| formula | symmetry | case | theory | result | expt. |
|---|---|---|---|---|---|
| MoP2 | Pm | - | DFT-r2SCAN | calculated band gap 0.00 eV | MoP2 (orthorhombic Cmc21): band gap 0 eV (metallic, no gap) |
| Re$_3$C$_2$ | R-3m, No. 166 | - | DFT-r2SCAN | G 284 GPa; Young's modulus 697 GPa | - |
| MgAl2O4 spinel | Fd-3m | - | DFT-PBEsol | magnetization M 0.00 Bohr magnetons per atom | - |
| VAl$_3$O$_6$ | P2, No. 3 | ion: Cu, by: interstitial, directions: 1 | a learned potential (on structures that it relaxed and DFT didn't) | copper interstitial migration energy along the most favorable pathway (machine-learning potential) 1.67 eV | - |